When β-As$_2$Th is calculated with LDA, the volumetric mass density is 9.24 g/cm³ and the DOS at E$_F$ is 0.34 per eV per atom.
We ran the learned potential PET-MAD, at its own relaxed structure and not DFT's on tetragonal AgBaH$_2$ (space group P4/mmm) and found that its V$_0$ (MLIP-relaxed structure) is 16.55 Å³/atom, its MLFF-predicted E$_{form}$ after MLFF relaxation is -0.318 eV atom⁻¹ and its energy relative to competing phases from a machine-learning potential at its own optimized geometries is 173 meV atom⁻¹.
We ran PBEsol on monoclinic Mg$_2$RhSr$_2$ (space group P2$_1$/m) (wavelength: 633, thickness: 10) and found that its spectrally averaged (400–700 nm) volume-normalised absorption of a small nanosphere in water is 33.8 μm² per μm³, its spectrally averaged (700–1350 nm) volume-normalised absorption of a small nanosphere in water is 7.5 μm² per μm³ and its ⟨ε$_2$^inter⟩ (λ = 800–2500 nm) is 35.8.
We ran r2SCAN+rVV10 on YZn2 (space group Imma) and found that its volumetric mass density is 6.25 g/cm³, its energy above the lowest-energy combination of other phases is -52 meV atom⁻¹, its E$_{coh}$ is 3.02 eV atom⁻¹ and its DOS at E$_F$ is 0.53 per eV per atom.
When trigonal CaNb$_2$O$_6$ (space group P$\bar{3}$) is calculated with r2SCAN, the atomic volume is 13.3 Å³/atom. In the lab, CaNb2O6 (Pbcn) shows a volume of 12.41 Å³/atom (diffraction).
When orthorhombic S$_4$SrTa$_2$ (space group Imm2) is calculated with PBEsol, Reuss's bound at 300 K, the PBEsol Reuss bulk modulus K$_R$ at 300 K is 84 GPa.
When monoclinic Ca$_4$Li$_3$N$_4$Rh (space group Pm) is calculated with r2SCAN, the atomic volume is 14.3 Å³/atom.
When hexagonal PbYb$_2$ (space group P6$_3$/mmc) is calculated with PBEsol, Reuss's bound at 300 K, the PBEsol Reuss bulk modulus K$_R$ at 300 K is 38 GPa.
When rhombohedral K$_2$O$_3$Sn$_2$ (gap: HSE06, wavelength: 589, thickness: 500) is calculated with r2SCAN+rVV10 with independent particles and HSE06's gap, at long wavelengths, the static refractive index in the independent-particle approximation is 2.16 and the independent-particle birefringence Δn in the long-wavelength limit is 0.202.
We ran r2SCAN+rVV10 on trigonal I$_2$Pb$_2$S$_3$Sn$_2$ (space group P$\bar{3}$m1) and found that its volumetric mass density is 6.16 g/cm³, its energy above the lowest-energy combination of other phases is 71 meV atom⁻¹ and its E$_{coh}$ is 3.37 eV atom⁻¹.
We ran r2SCAN, static, by perturbation theory on rhombohedral AgKNb$_2$O$_6$ (space group R3) and found that its powder-averaged static SHG coefficient is 15.59 pm/V and its largest zero-frequency second-harmonic coefficient d for co-polarized fields is 20.32 pm/V.
When NbSF3 (space group Imm2) is calculated with HSE06, the calculated band gap E$_g$ is 3.62 eV.
When monoclinic GeIr$_2$SSe$_2$ (space group P2$_1$) is calculated with r2SCAN+rVV10, the volumetric mass density is 10.48 g/cm³, the energy above the lowest-energy combination of other phases is 52 meV atom⁻¹, the E$_{coh}$ is 5.08 eV atom⁻¹ and the DOS at E$_F$ is 0.06 per eV per atom.
We ran r2SCAN+rVV10 on trigonal O$_3$SnTi (space group P$\bar{3}$1m) and found that its net magnetization is 0.00 Bohr magnetons per atom.
When Hg7Ga2H2Te9 (space group Amm2) is calculated with HSE06 with spin-orbit coupling, the CBM Rashba splitting coefficient calculated with HSE06 is 1.04 eV Å, the fraction of the CBM spin texture along a single axis (HSE06) is 78 %, the overall proportion of CBM spin polarization along one axis from HSE06 is 78 %, the valley splitting at the valence band maximum (HSE06) is 0.000 meV and the direct–fundamental bandgap difference ΔE$_g$ in HSE06 with SOC is 0.00 eV.
We ran phonons alone in PBEsol, at 300 K on Th2Tl (space group I4/mcm) and found that its electron mean free path at 300 K is 4.7 nm.
When hexagonal Au$_3$Hg$_2$Sr (space group P6/mmm) is calculated with r2SCAN, the net magnetization is 0.00 Bohr magnetons per atom.
When BaCuScTe3 (space group Cmcm) is calculated with r2SCAN, the high-frequency relative permittivity is 9.61.
When SiS2-type BeI$_2$ is calculated with r2SCAN+rVV10, the net magnetization is 0.00 Bohr magnetons per atom.
We ran r2SCAN+rVV10, from the optical spectrum on RbRh2Bi2 (space group I4/mmm) and found that its free-carrier plasma frequency ω$_p$ is 3.15 eV.
When trigonal SSeTi (space group P$\bar{3}$m1) is calculated with r2SCAN+rVV10, the net magnetization is 0.00 Bohr magnetons per atom.
We ran r2SCAN+rVV10 on monoclinic Ge$_2$IrY$_2$ (space group C2/m) and found that its charge-current spin polarization P$_j$ (majority spin positive) is 0.0 %, its rms Fermi velocity is 4.20 10⁵ m/s, its lowest Drude plasma frequency in any crystal direction is 2.39 eV, its ρλ is 26.1 10⁻¹⁶ Ω m², its (ρλ)_min (best transport axis) is 20.0 10⁻¹⁶ Ω m² and its worst-axis ρλ product is 35.0 10⁻¹⁶ Ω m².
When trigonal I$_2$La$_2$P (space group P$\bar{3}$m1) is calculated with r2SCAN, the bulk resistivity at room temperature is 55.1 micro-ohm cm.
When orthorhombic B$_3$CsO$_5$ (space group P2$_1$2$_1$2$_1$) is calculated with HSE06, the calculated minimum direct band gap is 7.25 eV. In experiments on it, the optical gap is 7.42 eV (absorption edge).
When tetragonal LiPS$_4$Zn (space group I$\bar{4}$) is calculated with r2SCAN, of the electrons alone, the refraction index is 2.128.
We ran r2SCAN+rVV10 on tetragonal In$_2$MgTe$_4$ (space group P$\bar{4}$2m) and found that its average electron effective mass is 0.18 m_e.
When hexagonal NaTaTe$_2$ (space group P6$_3$/mmc) is calculated with derived from a calculation of effective masses (r2SCAN on HSE06+D3's structure, without spin-orbit coupling), the electron–hole directional contrast (r2SCAN) is 16.8.
We ran r2SCAN, of the electrons alone, at long wavelengths on orthorhombic F$_7$Lu$_2$Rb (space group Cmmm) and found that its refraction index is 1.511 and its linear birefringence is 0.030.
We ran r2SCAN+rVV10 on cubic F$_6$K$_2$Ni (space group Fm$\bar{3}$m) and found that its calculated band gap E$_g$ is 2.49 eV.
We ran r2SCAN+rVV10 on tetragonal Cs$_2$HgS$_2$ (space group I4/mmm) and found that its volumetric mass density is 4.21 g/cm³, its energy above the lowest-energy combination of other phases is 30 meV atom⁻¹ and its E$_{coh}$ is 2.71 eV atom⁻¹.
When orthorhombic InNa$_3$O$_5$Si (space group Pna2$_1$) is calculated with r2SCAN, the net magnetization is 0.00 Bohr magnetons per atom.
We ran PBEsol, at 300 K with vibrations on La3TiSb5 (space group P63/mcm) and found that its mean atomic volume at T = 300 K from the PBEsol functional with lattice vibrations is 26.98 Å³/atom.